Calculated properties

Crystal & Space group & Method & Bulk modulus [GPa] & lab value \\
\hline
ramsayite (Na$_{2}$Ti$_{2}$Si$_{2}$O$_{9}$) & - & r2SCAN+U & 110 & - \\
tristrontium dinitride & Ia$\bar{3}$ & r2SCAN+rVV10 & 56 & - \\
WTe4Cl6 & C2/c & r2SCAN+rVV10 & 16 & - \\
Zr$_{3}$Rh$_{4}$Ga$_{8}$ & Fm$\bar{3}$m & DFT-r2SCAN & 155 & - \\
Ag$_{8}$CrSn$_{3}$Te$_{4}$S$_{8}$ & Fmm2 & r2SCAN+rVV10 & 53 & - \\
TiCu$_{3}$Zn & Pnma & DFT-r2SCAN & 148 & - \\
Nb15OsB16 & Cmm2 & DFT-r2SCAN & 275 & - \\
MgGaAlO4 & Imma & DFT-r2SCAN & 204 & - \\
Ba6YO7 & R-3 & r2SCAN+rVV10 & 82 & - \\
Y4InN3 & P63/mmc & DFT-r2SCAN & 118 & - \\
NaInSn$_{2}$ & P2$_{1}$2$_{1}$2$_{1}$ & r2SCAN+rVV10 & 37 & - \\
ZrV$_{47}$N$_{24}$ & Cm & DFT-r2SCAN & 283 & - \\
TbTi4N6 & C2/m & DFT-r2SCAN & 209 & - \\
La3BiS6 & P21/m & DFT-r2SCAN & 73 & - \\
Cu3Sn & P63/mmc & DFT-r2SCAN & 124 & Cu3Sn (Pmmn): bulk modulus 113.8 GPa (ultrasonic pulse-echo) \\
CuMg$_{14}$AlO$_{16}$ & Pmmm & DFT-r2SCAN & 168 & - \\